At the SCAN level, HfBaAs2O8 (space group P-3m1) (on the lattice of BaHfP2O8) (remark: doubtful: a control may not isolate what it is meant to, or may not be quite as described) shows an absorption edge at α = 10 μm⁻¹ of 6.109 eV, a R at 589 nm of 8.634 %, a n at 589 nm of 1.832, a n at 193 nm of 2.529 and an extinction coefficient at 193 nm of 0.493.
According to DFT-PBEsol, Bi2SnZr6 (space group P-62m) has a calculated band gap Eg of 0.00 eV.
According to PET-OMat-S (machine-learned potential), InF3 (space group R-3c) (+0.75% biaxial strain in the (0001) plane) has a volume per atom of 16.4 Å3/atom. Measurements on unstrained InF3 (R-3c) find a volume of 15.19 Å³/atom (diffraction).
At the DFT-HSE06 level, C5RuSe5 (space group C2/c) shows a calculated Eg (direct) of 1.877 eV and a hole effective mass mh* harmonically averaged over directions of 0.997 m₀.
At the rSCAN level, CdAs2S4 (space group R-3m) shows a conduction-band effective mass of 0.24 m₀.
According to DFT-r2SCAN, Na4C4P3N (space group Pmm2) (remark: doubtful) has a hole effective mass mh* harmonically averaged over directions of 1.355 m₀.
According to r2SCAN+D3(BJ), AgCN (space group R3m) (+1% biaxial strain in the (11-20) plane, other dimensions held) (remark: doubtful: it relaxed to a cell whose proportions differ from the given one's by over 8%) has a conduction-band effective mass of 0.61 m₀.
At the DFT-PBEsol level, Al4Pt2V (space group R-3m) (remark: not the ground state) shows a formation energy from the elements of -0.78 eV per atom.